| Crystal | Symmetry | Case | experiment | Theory | Remark | Highest optical phonon frequency at Γ [cm-1] |
|---|---|---|---|---|---|---|
| Ti2Rh2AsP | P-4m2 | - | - | r2SCAN | without LO-TO splitting | 326 |
| tetragonal Ag3PS4 | I-42m, No. 121 | - | - | SevenNet-0 (machine-learned potential) | without LO-TO splitting | 400 |
| YNi4Si | Cmmm | - | - | HSE06 | without LO-TO splitting | 384 |
| Pb5S2Se2Te | R3m | -1% uniaxial strain along [0001] | - | PBEsol | without LO-TO splitting | 218 |
| rhombohedral Hf2GaSi3 | R-3m, No. 166 | - | - | PET-OMAD-S (machine-learned potential) | without LO-TO splitting | 378 |
| Hf2CuIn | P4/mmm | - | - | PBEsol | without LO-TO splitting | 167 |
| monoclinic MgPb3S4 | C2/m, No. 12 | - | - | LC-ωPBE | without LO-TO splitting | 284 |
| orthorhombic Si4C3Ge | Pmm2, No. 25 | - | - | r2SCAN | without LO-TO splitting | 797 |
| hexagonal NaCaAt3 | P63/mmc, No. 194 | - | - | r2SCAN | without LO-TO splitting | 228 |
| hexagonal Lu2CS | P63/mmc, No. 194 | - | - | PET-MAD-S 1.6 (machine-learned potential) | without LO-TO splitting | 534 |
| Co3NiAl4 | Im-3m | - | - | PBEsol | without LO-TO splitting | 386 |
| triclinic Pb2HgSeTe2 | P1, No. 1 | - | - | PBEsol | without LO-TO splitting | 142 |
| tetragonal LiCd2AlSe4 | I-42m, No. 121 | - | - | PBEsol | without LO-TO splitting | 352 |
| L10 VPt | - | -2% uniaxial strain along [001] | - | optB88-vdW | without LO-TO splitting | 233 |
| cubic NaK3TiS4 | P-43m, No. 215 | - | - | PET-MAD-S 1.6 (machine-learned potential) | without LO-TO splitting | 365 |
| triclinic AgGaCl3Br | P1, No. 1 | +2% uniaxial strain along [100], other dimensions held | - | HISS | without LO-TO splitting | 373 |
| InGaTe2 | P3m1 | +2.4% biaxial strain in the (0001) plane, other dimensions held | - | rVV10 | without LO-TO splitting | 218 |
| 2H-Ge | - | -1.2% biaxial strain in the (11-20) plane | unstrained Ge (4-layer polytype, P63/mmc): highest zone-centre phonon 299 cm⁻¹ (powder, Raman) | GFN1-xTB (tight binding) | without LO-TO splitting | 238 |
| triclinic NbS2F2 | P-1, No. 2 | at 1 GPa | - | HSE06+D3(BJ) | without LO-TO splitting | 617 |
| cubic TiNbAl4 | F-43m, No. 216 | - | - | PET-MAD-S 1.6 (machine-learned potential) | without LO-TO splitting | 577 |
| orthorhombic Ti3N | Cmmm, No. 65 | on the lattice of Ti3O | - | MACE-MPA-0 (machine-learned potential) | without LO-TO splitting | 530 |
| HfMo5 | P4/mmm | - | - | BEEF-vdW | without LO-TO splitting | 262 |
| wolframite-type NiMoO4 | - | -3% biaxial strain in the (001) plane | unstrained NiMoO4 (P2/c): highest zone-centre phonon 852 cm⁻¹ (polycrystal, 295 K, Raman spectroscopy) | HSE06 | not the ground state; without LO-TO splitting | 920 |
| IrPdCuGa | F-43m | -2% biaxial strain in the (001) plane | - | rev-vdW-DF2 | without LO-TO splitting | 217 |